Simulation summary

r2SCAN+U+rVV10 run on CoSeO3·H2O (space group P2_1/c) finished: per-atom electron population of the occupied O(2p) states = 5.0, DOS-weighted average of E − E_VBM over occupied O 2p states = -3.73 eV
DFT-r2SCAN run on CuMg2Ta2O8 (copper magnesium tantalum oxide) (space group C2/c) finished: mh* (2° from c) = 9.4 m0, b-axis hole mass mh,b = 10 m0
r2SCAN+U run on CaScPuO6 (space group P-31c) finished: magnitude of the Pu spin magnetic moment with spin-orbit coupling = 1.12 μ_B, total spin mag. moment incl. SO coupling = 0.96 μB per formula unit
DFT-r2SCAN run on Ta9O21(PO4) (space group I-4) finished: valence-band hole effective mass within the ab plane = 5.4 m0, hole effective mass along the c axis = 3.6 m0
DFT-r2SCAN run on intermetallic Pd4Pt2Cu3 (space group C2/m) finished: distance between the nearest palladium and copper atoms = 2.60 Å, distance between the nearest platinum and copper atoms = 2.63 Å
DFT-r2SCAN run on intermetallic YNb2Fe9 (space group R-3m) finished: avg. Bader vol. (Y) = 14.0 Å^3, avg. Bader vol. (Nb) = 15.6 Å^3, avg. Bader vol. (Fe) = 13.7 Å^3
DFT-r2SCAN run on intermetallic Mn2Fe3Al3 (space group Immm) finished: C44 = 151 GPa, C55 = 86.7 GPa, C66 = 103 GPa
DFT-r2SCAN run on intermetallic La2Pt3Ga (space group Fmmm) finished: computed E_gap = 0.00 eV
DFT-r2SCAN run on ZrTiSb (zirconium titanium antimonide) (space group I4/mmm) finished: bulk modulus B = 119 GPa
DFT-r2SCAN run on intermetallic NiRh4ZnIn2 (space group P4/mmm) finished: computed E_gap = 0.00 eV
DFT-r2SCAN run on intermetallic Ba2SrZn3 (space group P4/mmm) finished: reflectance at 450 nm = 65 %, reflectance at 550 nm = 59 %, reflectance at 633 nm = 58 %, reflectance at 650 nm = 57 %
DFT-r2SCAN run on intermetallic La8IrCu2 (space group C2/m) finished: Vzz at the Cu nucleus = -3.89 ×10²¹ V/m², η of the EFG at Cu = 0.07, size of the Cu NMR quadrupolar coupling CQ = 20.7 MHz, highest nuclear quadrupole resonance frequency of copper = 10.3 MHz
DFT-r2SCAN run on intermetallic LiTa2Ru3 (space group P4/mmm) finished: DOS at the Fermi level = 0.26 per eV per atom
r2SCAN+rVV10 run on La3P2Te (space group Immm) finished: computed E_gap = 0.00 eV
DFT-r2SCAN run on intermetallic Ni7Pt2Cu (space group P-1) finished: magnetic moment = 0.58 μB per atom
DFT-r2SCAN run on BiMgTi(PO4)3 (space group R3c) finished: C11 = 237 GPa, C12 = 109 GPa, C13 = 49.4 GPa, C33 = 139 GPa, C44 = 54.9 GPa, C14 = 4.3 GPa
DFT-r2SCAN run on SmTbO2Te (space group I4mm) finished: valence-band hole effective mass within the ab plane = 0.34 m0, hole effective mass along the c axis = 3.9 m0
r2SCAN+rVV10 run on K2NaUTe4 (space group P2/m) finished: avg. Bader vol. (K) = 22.7 Å^3, avg. Bader vol. (Na) = 10.0 Å^3, avg. Bader vol. (U) = 22.4 Å^3, avg. Bader vol. (Te) = 51.9 Å^3
DFT-r2SCAN run on C36 MgNi2 (space group P63/mmc) finished: cell volume per atom = 12.8 Å³/atom; vs experiment: volume 13.29 Å³/atom (diffraction)
DFT-r2SCAN run on CuMn2Se4 (space group Fd-3m) finished: magnetic moment = 1.00 μB per atom
r2SCAN+rVV10 run on C16H14N2O4 (space group P-1) finished: m*_DOS (electrons) = 2.9 m0, NC (300 K) = 1.3e+20 cm^-3, splitting between the lowest and second-lowest conduction bands = 0.24 eV, effective mass of a hole (m*h) = 5.7 m0, hole DOS mass mdh = 6.1 m0, Nv at room temperature = 3.8e+20 cm^-3
DFT-r2SCAN run on Ho3Cu4Ge4 (holmium copper germanide) (space group Immm) finished: C11 = 214 GPa, C12 = 73.6 GPa, C13 = 54.3 GPa, C22 = 191 GPa, C23 = 56.8 GPa, C33 = 221 GPa
DFT-r2SCAN run on intermetallic V6PdGa (space group Pm-3) finished: orbital-resolved DOS at EF for V 3d (eV⁻¹ per V atom) = 1.15, orbital-resolved DOS at EF for Pd 4d (eV⁻¹ per Pd atom) = 0.33, orbital-resolved DOS at EF for Ga 4s (eV⁻¹ per Ga atom) = 0.025, orbital-resolved DOS at EF for Ga 4p (eV⁻¹ per Ga atom) = 0.24
DFT-r2SCAN run on BaSrPuN3 (barium strontium plutonium nitride) (space group C2/c) finished: b-axis hole mass mh,b = 2.4 m0, valence-band hole effective mass at an angle of 13° to the reciprocal axis c* = 3.3 m0, mh* (13° from a) = 11 m0
DFT-r2SCAN run on intermetallic Ta3Fe7NiPt (space group P3m1) finished: Vzz at the Ni nucleus = -1.28 ×10²¹ V/m², η of the EFG at Ni = 0.00, size of the Ni NMR quadrupolar coupling CQ = 5.02 MHz, highest nuclear quadrupole resonance frequency of nickel = 2.51 MHz
DFT-r2SCAN run on SrIr3Sn2 (space group P6/mmm) finished: C11 = 219 GPa, C12 = 67.2 GPa, C13 = 115 GPa, C33 = 330 GPa, C44 = 80.8 GPa
DFT-r2SCAN run on vanadium disilicide (VSi2) (space group Fddd) finished: modulus of elasticity in shear = 146 GPa, Young's modulus = 346 GPa, Poisson's ratio σ = 0.19, ρ = 4.74 g/cm³, B = 181 GPa, AU = 0.19; vs experiment: VSi2 (C40, P6222): density 4.71 g/cm³ (calculated from X-ray cell); VSi2 (P6222): shear modulus 147.9 GPa (single crystal, Hill average of measured single-crystal elastic constants), Young's modulus 331 GPa, Poisson's ratio 0.158 (single crystal, Hill average of measured single-crystal elastic constants), bulk modulus 167.2 GPa (single crystal, Hill average of measured single-crystal elastic constants)
DFT-r2SCAN run on YAgO2 (yttrium silver oxide) (space group P6_3/mmc) finished: m*_DOS (electrons) = 0.70 m0, NC (300 K) = 1.5e+19 cm^-3, splitting between the lowest and second-lowest conduction bands = 1.03 eV, effective mass of a hole (m*h) = 2.8 m0, hole DOS mass mdh = 16 m0, Nv at room temperature = 1.6e+21 cm^-3
r2SCAN+rVV10 run on PbSCl (space group C2/m) finished: mh at 2° to the (100) plane normal = 0.42 m0, b-axis hole mass mh,b = 1.2 m0, mh* (2° from c) = 1.4 m0
DFT-r2SCAN run on CaSc2Se3 (calcium scandium selenide) (space group Immm) finished: distance between the nearest scandium and selenium atoms = 2.74 Å, distance between the nearest calcium and selenium atoms = 2.81 Å
DFT-r2SCAN run on V4O5(AsO4)2 (space group P1) finished: effective electron mass m*e (∥ [1−10]) = 0.92 m0
DFT-r2SCAN run on intermetallic Zr2V2Rh (space group I4/mmm) finished: average net Bader charge per Zr atom = 1.13 e, average net Bader charge per V atom = -0.27 e, average net Bader charge per Rh atom = -1.72 e